First-principles data

Q: What does HSE06 give for defect pyrochlore CsTaTeO6 (Imma, orthorhombic)?
A: The calculated band gap is 4.12 eV.

Q: What does HSE06 give for orthorhombic Ga2HfO5 (Cmcm, orthorhombic)?
A: The calculated band gap is 5.17 eV.

Task: estimate the r2SCAN result for tetragonal Ni2As (P4/nmm, tetragonal).
Answer: calculated band gap 0.00 eV

Task: estimate the r2SCAN result for rhombohedral YRhO3 (R-3, rhombohedral).
Answer: calculated band gap 1.77 eV

Task: estimate the HSE06 result for triclinic magnesium wolframate (MgWO4) (P-1, triclinic).
Answer: calculated band gap 6.38 eV
Measurements on MgWO4 (wolframite, monoclinic, P2/c) find a band gap of 4.06 eV.

Task: estimate the HSE06 result for tetragonal tellurium(VI) oxide (TeO3) (P4_2/nmc, tetragonal).
Answer: calculated band gap 2.83 eV
Experiment gives TeO3 (R-3c) an optical gap of 3.1 eV (at an unstated temperature, by diffuse reflectance).

Q: What does r2SCAN give for orthorhombic Sc2ZnTe (Cmcm, orthorhombic)?
A: The calculated band gap is 0.00 eV.

Q: What does HSE06 give for triclinic CuIn2Al2F15 (P-1, triclinic)?
A: The calculated band gap is 3.70 eV.